Calculated properties

vdW-DF3-opt2 gives tetragonal Cu2CsSb (P42_12) a volume of 28.2 Å3/atom. r2SCAN predicts that tetragonal Ga2IrNiTh (P4/nmm) has a volume of 17.8 Å3/atom. r2SCAN predicts that monazite-type lanthanum orthoarsenate (P2_1/c) has a volume of 13.9 Å3/atom. r2SCAN gives hexagonal W18C18H (P-6m2) (non-spin-polarized) a volume of 10.2 Å3/atom. r²SCAN+rVV10 gives cubic zinc(II) selenide (Pm-3n) a volume of 28.1 Å3/atom. In experiments on ZnSe (F-43m), the volume is 22.76 Å³/atom (diffraction). HSE06 predicts that Cu2Ga2Si3P4Se4 (P-4) has a volume of 20.5 Å3/atom. PBEsol predicts that monoclinic La6AsS5 (C2/m) has a volume of 25.1 Å3/atom. r2SCAN gives rhombohedral Pt2Ti3N2 (R-3m) a volume of 12.2 Å3/atom. r2SCAN gives orthorhombic Ti4KGeO2Te2 (Amm2) a volume of 20.3 Å3/atom. r2SCAN predicts that orthorhombic Rh3NiO8 (Fmmm) has a volume of 10.0 Å3/atom. r²SCAN+rVV10 predicts that CsBaTa3Ru8In2Sn5 (Pmm2) has a volume of 22.9 Å3/atom. r2SCAN predicts that cubic GaPd24Er4Na3O32 (Im-3) has a volume of 11.9 Å3/atom. r²SCAN+U predicts that CuTa16Mo7O48 (P1) has a volume of 12.4 Å3/atom. r2SCAN predicts that tetragonal Ir4Ru4Pr3CsSi8 (P4/mmm) has a volume of 19.3 Å3/atom. r2SCAN gives In3AlO6 (R-3) a volume of 11.8 Å3/atom. r²SCAN+rVV10 predicts that CsLiMg2Te3 (P2221) has a volume of 33.4 Å3/atom. r²SCAN+U+rVV10 predicts that trigonal TcCuO4 (P3_121) has a volume of 15.0 Å3/atom. r²SCAN+D4 gives orthorhombic Nb2Ta3O11ClF (Pmmn) a volume of 14.4 Å3/atom. r²SCAN+rVV10 predicts that trigonal NiMgO3 (P-31c) has a volume of 9.2 Å3/atom. r2SCAN gives V4WSi3 (I4/mcm) a volume of 13.3 Å3/atom. r2SCAN gives rhombohedral Ti2Zr2N3 (R-3m) a volume of 12.3 Å3/atom. r²SCAN+D4 gives monoclinic CdN2H6F2 (C2/m) a volume of 8.1 Å3/atom. r2SCAN gives rhombohedral Pd3Fe2 (R-3m) a volume of 14.0 Å3/atom. r²SCANh predicts that Cs8PdSn7I8O48 (P312) has a volume of 18.2 Å3/atom. r2SCAN predicts that Sc5O4N2 (Cmcm) has a volume of 11.2 Å3/atom. r2SCAN predicts that monoclinic ZrGa31O48 (Cm) has a volume of 10.7 Å3/atom. r²SCAN+U gives tetragonal Bi10Cu3Nb (I4/m) a volume of 27.8 Å3/atom. r2SCAN gives orthorhombic OsV2B2 (Pmmn) a volume of 10.0 Å3/atom. r²SCAN+rVV10 gives Ir2Sb3As3 (R-3) a volume of 22.0 Å3/atom. HSE06 predicts that triclinic Bi2SbAsO8 (P-1) has a volume of 12.2 Å3/atom. r²SCAN+rVV10 gives tetragonal Al2Zn10LiCs (I4/m) a volume of 16.6 Å3/atom. r²SCAN+rVV10 gives trigonal Re2Zn2PbTeO14 (P-31c) a volume of 13.9 Å3/atom.